crystal  symmetry  measured  method  remark  cell volume per atom [Å3/atom]
Pd₆P  P2₁/c, #14  volume = 14.72 Å³/atom (diffraction)  rev-vdW-DF2  -  15.1
tetragonal palladium oxide  -  volume = 12.23 Å³/atom (diffraction)  rev-vdW-DF2  -  12.7
orthorhombic dimolybdenum carbide  -  -  rev-vdW-DF2  -  12.4
Ta₃B₄  Immm, #71  volume = 10.30 Å³/atom (diffraction)  rev-vdW-DF2  -  10.3
iridium (Ir)  Fm-3m, #225  -  DFT-PBEsol  -  14.1
ruthenium carbide (RuC)  P-6m2, #187  -  rev-vdW-DF2  has imaginary modes  9.8
rhodium monoboride (RhB)  P6₃/mmc, #194  -  rev-vdW-DF2  -  10.2
HfZn₂₂  Fd-3m, #227  -  rev-vdW-DF2  -  15.0
rutile cobalt(II) fluoride  -  volume = 11.68 Å³/atom (293 K, diffraction)  rev-vdW-DF2  open d shells are described poorly without a U  11.7
β-diniobium nitride  -  -  rev-vdW-DF2  -  13.4
WOF3  P212121  -  rev-vdW-DF2  open d shells are described poorly without a U  12.9
Sc₂Al  P6₃/mmc, #194  -  rev-vdW-DF2  -  21.0
Nb4C3  Pm-3m  -  rev-vdW-DF2  has imaginary modes  12.5
Pt3O4  Pm-3n  -  rev-vdW-DF2  open d shells are described poorly without a U  12.7
Ti₇P₄  C2/m, #12  -  rev-vdW-DF2  -  14.8
VBr3  R-3  -  rev-vdW-DF2  open d shells are described poorly without a U  26.8
Pd₉Si₂  Pnma, #62  -  rev-vdW-DF2  -  14.7
MoH  P6₃/mmc, #194  -  rev-vdW-DF2  -  8.7
orthorhombic tungsten dioxide  Pnma, #62  WO2 (P21/c): volume = 11.09 Å³/atom (diffraction)  rev-vdW-DF2  -  11.0
C11b molybdenum disilicide  -  volume = 13.42 Å³/atom (diffraction)  rev-vdW-DF2  -  13.6
nickel (Ni)  -  volume = 10.94 Å³/atom (diffraction)  rev-vdW-DF2  -  10.7
V6Si5  Ibam  volume = 13.22 Å³/atom (diffraction)  rev-vdW-DF2  -  13.0
V₈N  P4₂/mnm, #136  -  rev-vdW-DF2  -  12.3
zirconium tetrachloride (ZrCl₄)  P2/c, #13  volume = 27.82 Å³/atom (diffraction)  rev-vdW-DF2  has imaginary modes  27.8
Hf₇P₄  C2/m, #12  -  rev-vdW-DF2  -  17.8
molybdenum tetraphosphide (MoP₄)  C2/c, #15  -  rev-vdW-DF2  -  16.4
boron oxide-I  -  volume = 9.05 Å³/atom (diffraction)  rev-vdW-DF2  has imaginary modes  9.2
zirconium dibromide (ZrBr₂)  R-3, #148  -  rev-vdW-DF2  has imaginary modes; open d shells are described poorly without a U  27.5
bcc tantalum  -  volume = 18.06 Å³/atom (diffraction)  rev-vdW-DF2  -  18.0
β1-NiZn  -  volume = 12.19 Å³/atom (diffraction)  rev-vdW-DF2  -  11.9
eta2-CuAl  C2/m, #12  volume = 14.03 Å³/atom (diffraction)  rev-vdW-DF2  -  14.0
Cu₂Al₃  P-3m1, #164  -  rev-vdW-DF2  -  14.8